## La<sub>3</sub>ScN (space group Pm-3m)
PBEsol results
formation energy per atom: -0.5 eV atom⁻¹

## cubic BN
rev-vdW-DF2 results
formation energy per atom: -1.4 eV atom⁻¹
observed: formation enthalpy = -1.379 eV/atom (cubic (c-BN), 298 K)

## Li<sub>2</sub>ZrN<sub>2</sub> (space group P-3m1), +2% uniaxial strain along [11-20]
PET-OMat-S (machine-learned potential) results
cell volume per atom: 10 Å³/atom

## ordered Sc<sub>0.5</sub>In<sub>0.5</sub>N (space group P-4m2)
PET-MAD-S 1.6 (machine-learned potential) results
formation energy per atom: -1.0 eV atom⁻¹

## V<sub>2</sub>CN (space group P3m1), on the lattice of Nb2CN
PBEsol results
remark: doubtful
net spin moment: 0.4 Bohr magnetons per atom

## TaGa<sub>3</sub> (space group I4/mmm), +1.2% biaxial strain in the (001) plane
PBEsol results
resistivity ρ at 300 K: 33 uOhm cm

## A15 V<sub>3</sub>Sn (space group Pm-3n)
PBEsol results
cell volume per atom: 15 Å³/atom
observed: volume = 15.39 Å³/atom (diffraction)

## cubic SrF<sub>2</sub> (space group Fm-3m), -0.75% biaxial strain in the (110) plane
GW (G₀W₀@PBEsol) results
calculated direct gap E<sub>g</sub>,dir: 10.38 eV